Compound	Space group	Theory	ΔEf [eV/atom]	experimental value
D022 TiAl3	I4/mmm	r2SCAN+D4	-0.4	formation enthalpy = -34 kcal/mol
zircon-type thulium phosphate	-	rev-vdW-DF2	-3.2	formation enthalpy = -1965 kJ/mol (powder, 298.15 K, oxide-melt solution calorimetry)
zinc-blende copper(I) chloride	F4̄3m	r2SCAN+D3	-0.5	formation enthalpy = -137.2 kJ/mol
ytterbium hexaboride (YbB₆)	Pm3̄m	revPBE	-0.4	-
alpha-sodium metavanadate	-	BEEF-vdW	-2.4	formation enthalpy = -1145.8 kJ/mol (298 K)
rock-salt cesium hydride	Fm3̄m	r2SCAN meta-GGA	-0.3	formation enthalpy = -54.2 kJ/mol (at 298 K, from a table of recommended values)
stephanite (Ag₅SbS₄)	-	GGA-PBEsol	-0.1	-
Co₂Al₅	P6₃/mmc	revTPSS	-0.4	formation enthalpy = -70 kcal/mol (298 K)